Calculated properties

monoclinic Ge₃Si₃N₈ (Pm), biaxially strained by -1.5% in the (100) plane, cell otherwise fixed / GGA-PBEsol (remark: doubtful) / hole eff. mass (directional harmonic avg.) 1.629 m_e
monoclinic InGa₅P₃As₃ (Pm) / MACE-MPA-0 (machine-learned potential) / bulk modulus B0 71 GPa
monoclinic lanthanum vanadium osmium boride (La₂VOs₂B₂) (C2/c) / GGA-PBE / volume 17 A^3/atom
tetragonal manganese zinc aluminum carbide (Mn₆ZnAlC₂) (P4/mmm) / MACE-MPA-0 (machine-learned potential) / ΔHf -0.2 eV per atom
orthorhombic BaSrHfSnO₆ (Pmmm), uniaxially strained by +1.6% along [010] / GGA-PBEsol / me* 0.34 m_e
cubic cesium iodide (CsI) (Fm3̄m), biaxially strained by +1.5% in the (001) plane / GGA-PBE / calculated band gap 3.8 eV [experimental value: unstrained CsI (B2 (CsCl-type), Pm-3m): band gap = 6.3 eV]
rhombohedral magnesium cadmium telluride (MgCdTe₂) (R3m) / GGA-PBEsol / lowest ω_opt(Γ) (< 0 if imaginary) 31.90 cm⁻¹
orthorhombic Pt₂GeSi (Pmma), biaxially strained by -2% in the (001) plane / GGA-PBEsol / density of states N(E) averaged over approximately EF ± 0.2 eV 0.158 states/eV per atom / half-trace of the in-plane stress tensor (compression negative) -6.224 GPa
cubic SrTiO₃ (Pm3̄m) / PET-MAD-S 1.6 (machine-learned potential) / Hill shear modulus 114.8 GPa / isotropic Young's modulus in the Voigt–Reuss–Hill (VRH) scheme 282.7 GPa / elastic modulus C11 330.9 GPa / elastic modulus C12 97.97 GPa / elastic modulus C44 113.7 GPa / isotropic Poisson ratio (VRH) 0.232 [experimental value: shear modulus = 117 GPa (cubic perovskite), Young's modulus = 285 GPa, C11 = 311.6 GPa (cubic perovskite, single crystal, 295 K, resonant ultrasound spectroscopy), C12 = 104 GPa (cubic perovskite, resonant ultrasound spectroscopy), C44 = 120.8 GPa (cubic perovskite, single crystal, 295 K, resonant ultrasound spectroscopy), Poisson's ratio = 0.23]
monoclinic lead cobalt niobium oxide (Pb₃CoNb₂O₉) (Cm) / PBE+U / maximum atom-resolved spin moment 2.730 μB
rhombohedral BiAlO3 (R3c) / HSE06@PBE / calculated direct gap Eg,dir 4.007 eV
orthorhombic SrCO₃ (Pnma) / PBEsol+D3 (remark: doubtful: it includes the strain energy of another functional's geometry) / ΔHf -2.4 eV per atom [experimental value: formation enthalpy = -1218.7 kJ/mol (strontianite, 298 K)]
orthorhombic ruthenium niobium oxide (RuNbO₄) (Cmmm), +1.6% [100] uniaxial strain, lateral dimensions fixed / GGA-PBE / net spin moment 0.2 μB per atom
YGaInN3 (Cm) / GGA-PBEsol / volume 15 A^3/atom
cubic intermetallic AgPt₇ (Fm3̄m) / PET-OMat-S (machine-learned potential) (remark: without LO-TO splitting) / maximum zone-center phonon frequency (no LO-TO splitting) 205 cm⁻¹
SmW3Ni9 (Imm2) / GGA-PBE / volume 13 A^3/atom
orthorhombic PbSiGe₆ (Amm2), uniaxially strained by -0.8% along [010] / GGA-PBEsol / volume 25 A^3/atom
MgHgS2 (R3m), +1.5% biaxial strain in the (0001) plane / vdW-DF-cx / lowest ω_opt(Γ) (< 0 if imaginary) 45.21 cm⁻¹
monoclinic Li₃AgB₄C₄ (P2/m) / PET-MAD-S 1.6 (machine-learned potential) / bulk modulus B0 149 GPa
tetragonal K₂BrI (P4/mmm) / GGA-PBE / ΔHf -1.6 eV per atom
tetragonal rubidium lanthanum zirconium oxide (RbLaZr₂O₆) (P4/mmm) / GGA-PBE (remark: without LO-TO splitting) / maximum zone-center phonon frequency (no LO-TO splitting) 724 cm⁻¹
monoclinic tin platinum sulfide (SnPtS₄) (C2/m), biaxially strained by +1.5% in the (001) plane / optB88-vdW (remark: doubtful) / hole eff. mass (directional harmonic avg.) 0.596 m_e
rhombohedral Na₃SbS₃ (R3c), under an applied pressure of 2 GPa / HSE06@PBE / calculated direct gap Eg,dir 3.467 eV
Pb2HfSnO6 (Fm-3m), on the lattice of Pb2TiSnO6 / GGA-PBE / calculated band gap 2.7 eV
NaLiNb2O6 (R3) / PET-OMAD-S+D3(BJ) (machine-learned potential) / volume 11 A^3/atom
B2 CoSi / rSCAN / net spin moment 0.4 μB per atom
trigonal WMoS₂Te₂ (P3m1) / GW (G₀W₀@PBE) / calculated band gap 0.6 eV
Ag3CuSn2 (Immm) / rSCAN / calculated band gap 0.0 eV
ScCu2InO4 (P-3m1), +1% biaxial strain in the (0001) plane / GGA-PBEsol / calculated direct gap Eg,dir 1.030 eV
SnPbSi2Ge4 (Fmm2), -1.5% biaxial strain in the (001) plane / rSCAN / density of states N(E) averaged over approximately EF ± 0.2 eV 0.022 states/eV per atom
chalcopyrite CuGaSe₂ (I4̄2d), biaxially strained by +3% in the (001) plane / GGA-PBE / volume 23 A^3/atom [experimental value: unstrained CuGaSe2 (I-42d): volume = 21.76 Å³/atom (293 K, diffraction)]
tetragonal cesium tin lead chloride (Cs₄SnPbCl₁₂) (P4/mmm) / HSEsol / calculated band gap 2.8 eV